DFT results

HSE run on Li2O in Fm-3m, cubic finished: mean atomic volume = 8.0 Å^3/atom [observed: volume 8.19 Å³/atom (diffraction)]
vdW-DF-cx run on CaV2O6 in C2/m, monoclinic finished: mean atomic volume = 13.9 Å^3/atom
r²SCANh run on Fe2MnSi in Fm-3m finished: mean atomic volume = 11.9 Å^3/atom [observed: volume 10.92 Å³/atom (diffraction)]
PBE0 run on LiMgVO4 in Cmcm, orthorhombic finished: mean atomic volume = 10.7 Å^3/atom [observed: volume 10.80 Å³/atom (293 K, diffraction)]
LDA run on Ca4LaO(BO3)3 in Cm, monoclinic finished: mean atomic volume = 12.3 Å^3/atom [observed: volume 13.01 Å³/atom (diffraction)]
HSE run on IrO2 in P42/mnm finished: mean atomic volume = 10.6 Å^3/atom [observed: volume 10.68 Å³/atom (diffraction)]
revPBE run on MgS in F-43m, cubic finished: mean atomic volume = 23.7 Å^3/atom [observed: MgS (Fm-3m): volume 17.61 Å³/atom (diffraction)]
rVV10 run on double perovskite Ba2ZnWO6 finished: mean atomic volume = 13.9 Å^3/atom [observed: volume 13.37 Å³/atom (diffraction)]
RPBE run on Ag2MoI4O14 in C2/c (remark: it relaxed far from the starting structure) finished: mean atomic volume = 21.3 Å^3/atom [observed: volume 14.80 Å³/atom (293 K, diffraction)]
HSE run on B2 YAu in Pm-3m, cubic finished: mean atomic volume = 23.2 Å^3/atom [observed: volume 22.54 Å³/atom (diffraction)]
RPBE run on α-quartz-type GaAsO4 finished: mean atomic volume = 15.4 Å^3/atom [observed: volume 13.61 Å³/atom (173 K, diffraction)]
LAK run on L21 Ni2HfGa finished: mean atomic volume = 14.2 Å^3/atom [observed: volume 13.81 Å³/atom (diffraction)]
rVV10 run on Be3Al2Si6O18 in P6/mcc, hexagonal finished: mean atomic volume = 12.0 Å^3/atom [observed: volume 11.63 Å³/atom (diffraction)]
r²SCAN-L run on hexagonal WC in P-6m2 finished: mean atomic volume = 10.5 Å^3/atom [observed: volume 10.38 Å³/atom (300 K, diffraction)]
AM05 run on Heusler Co2FeSi finished: mean atomic volume = 10.6 Å^3/atom
r²SCAN0 run on RbTi2(PO4)3 in R-3c, rhombohedral finished: mean atomic volume = 12.9 Å^3/atom [observed: volume 12.97 Å³/atom (295 K, diffraction)]